First-principles data

formula, symmetry, case, method, result, experimental value
Be7MgTe8, "C2, monoclinic", -, r2SCAN+rVV10, volumetric mass density 4.87 g/cm3; decomposition energy ΔE_d (compound minus competing phases) 28 meV/atom; cohesive energy E_c 3.57 eV/atom, -
BeScB, "P6_3/mmc, hexagonal", -, r2SCAN meta-GGA, calculated E_g 0.00 eV, -
HfAl2Ba3O8, "P-3m1, trigonal", -, r2SCAN meta-GGA, volume per atom 15.1 Å³/atom, -
Fe4Bi2O9, "Pbam, orthorhombic", -, r2SCAN+U, volume per atom 13.7 Å³/atom, volume 13.34 Å³/atom (diffraction)
PtLi2H3, "Immm, orthorhombic", -, r2SCAN meta-GGA, enthalpy of formation -0.49 eV/atom, -
Ag2YLi2Te4, "P-3m1, trigonal", -, optB86b-vdW, enthalpy of formation -0.74 eV/atom, -
GeRe2O6, "P-31m, trigonal", -, r2SCAN meta-GGA, bulk modulus B 294 GPa, -
CuPS, Pnma, -, r2SCAN+rVV10, enthalpy of formation -0.30 eV/atom, -
Al3Mn4Si5, "P4mm, tetragonal", -, r2SCAN meta-GGA, enthalpy of formation -0.24 eV/atom, -
Ti2FeNiSn2, P-4m2, (101) surface, r2SCAN meta-GGA, surface formation energy 1.70 J m-2, -
ZnBeS2, Pmm2, "bands: hse06, direction: fastest, kelvin: 300, field: 100, length: 50", ensemble Monte Carlo (on r2SCAN's valleys corrected by HSE06), peak drift velocity v_p of electrons 1.61 10⁷ cm/s; field E at which electron v_d reaches 90% of v_max 140 kV/cm; (v_peak − v_d(2E_peak))/v_peak for electrons 17 %; electron drift velocity v_d at E = 100 kV/cm 1.26 10⁷ cm/s; average electron energy at 100 kV/cm 0.083 eV; average electron velocity over the first 50 nm at 100 kV/cm 1.20 10⁷ cm/s, -
GaAuS2, "Ibam, orthorhombic", -, "HSEsol, of the electrons alone, at long wavelengths", n_max − n_min 0.573; index of refraction 2.497, -
Ta2BaSe4, "Pbcm, orthorhombic", -, HSE06 hybrid DFT, magnetic moment per atom 0.00 Bohr magnetons per atom, -
Ta3Re2Au5, P4/mmm, -, r2SCAN meta-GGA, volume per atom 17.1 Å³/atom, -
CsNiO2, C2/m, -, r2SCAN+U, enthalpy of formation -1.23 eV/atom, -
MoWSe2S2, "P-6m2, hexagonal", -, HSE06+D3, enthalpy of formation -0.79 eV/atom, -